First-principles data

CoNiSi2Ge2 (space group P4mm), 1 + 1 superlattice; AM05 (remark: doubtful: it includes the strain energy of another functional's geometry); formation energy: -0.34 eV per atom
MnFeCo2Pt2Ni2 (space group Pmmm), m/n superlattice, m = 1, n = 1; DFT-LDA (remark: doubtful: it includes the strain energy of another functional's geometry); formation energy: -0.01 eV per atom
NaAgAuAs (space group Amm2), m/n superlattice, m = 1, n = 1; DFT (PBE); formation energy: -0.20 eV per atom
SnSSe (space group I212121); DFT-LDA (remark: doubtful: it includes the strain energy of another functional's geometry); formation energy: -0.28 eV per atom
MoWSi2C4 (space group P3m1), 2 + 2 superlattice; LAK (remark: doubtful: it includes the strain energy of another functional's geometry); formation energy: 0.31 eV per atom
ZrC (space group P63mc); DFT (PBEsol) (remark: doubtful: it includes the strain energy of another functional's geometry); formation energy: -0.34 eV per atom; vs measured: ZrC (cubic, Fm-3m): formation enthalpy = -197 kJ/mol
Co2Ni2CuPd (space group P3m1), m/n superlattice, m = 1, n = 1; PET-OMat-S (machine-learned potential); formation energy: 0.08 eV per atom
HfSiO4 (space group P21/c); DFT (r2SCAN) (remark: doubtful: it includes the strain energy of another functional's geometry); formation energy: -3.25 eV per atom; vs measured: HfSiO4 (I41/amd): formation enthalpy = -2050 kJ/mol (powder, 298 K, drop solution calorimetry)
ZrSnS3Te (space group P2), m/n superlattice, m = 2, n = 2; PET-OMAD-S (machine-learned potential); formation energy: -0.61 eV per atom
SrLaGe4 (space group P6/mmm), m/n superlattice, m = 1, n = 1; PET-OMAD-S (machine-learned potential); formation energy: -0.58 eV per atom
Pb3CdTe2Se2 (space group P21/m), m/n superlattice, m = 2, n = 2; DFT-LDA; formation energy: -0.40 eV per atom
Ti2Cr2CN3 (space group Cmmm), 1 + 1 superlattice; revTPSS (remark: doubtful: it includes the strain energy of another functional's geometry); formation energy: -0.96 eV per atom